Crystal, Space group, Case, Theory, Remark, Result, observed
RhV, Cmmm, -, PBEsol+SOC, -, density of states N(E) averaged over approximately EF ± 0.2 eV 0.786 states/eV per atom; average Fermi velocity 2.635 10⁵ m/s, -
FeCaO3, Pm-3m, at the lattice parameters of BaFeO3, PBEsol+DMFT, -, largest lasting magnetic moment of any d shell in the paramagnetic regime 3.822 μB; maximum instantaneous local moment of a d shell 3.975 μB, -
Ga4C2SSe, I-4, -, DFT (LDA), -, E_f -0.14 eV per atom, -
AgInCl4, I-4, -, AK13, doubtful, hole effective mass (harmonic mean over directions) 4.089 m0, -
SnPb2MgS4, C2/m, -, DFT-PBEsol, -, E_f -0.73 eV per atom, -
CoB, Pnma, -, DFT-r2SCAN, without LO-TO splitting, highest phonon wavenumber at q = 0 (without LO–TO splitting) 735 cm-1, -
L12 SnPt3, -, +0.5% equibiaxial strain in (111), DFT-r2SCAN, -, volume 16.4 Å^3/atom, unstrained SnPt3 (Pm-3m): volume 16.00 Å³/atom (diffraction)
In2AlGaS4, Cm, +1% biaxial strain in the (010) plane, DFT-r2SCAN, -, volume 24.4 Å^3/atom, -